YCu5Al7 (space group Imm2)
functional: DFT-r2SCAN
formation enthalpy: -0.4 eV atom⁻¹

CoSb3 (space group Im-3)
functional: DFT-r2SCAN
formation enthalpy: -0.1 eV atom⁻¹
experiment: formation enthalpy -66 kJ/mol (298 K, thermochemical tables)

Gd2Si2O7 (space group P21/c)
functional: DFT-r2SCAN
formation enthalpy: -3.4 eV atom⁻¹

TiNi2Rh (space group P4/mmm)
functional: DFT-r2SCAN
formation enthalpy: -0.6 eV atom⁻¹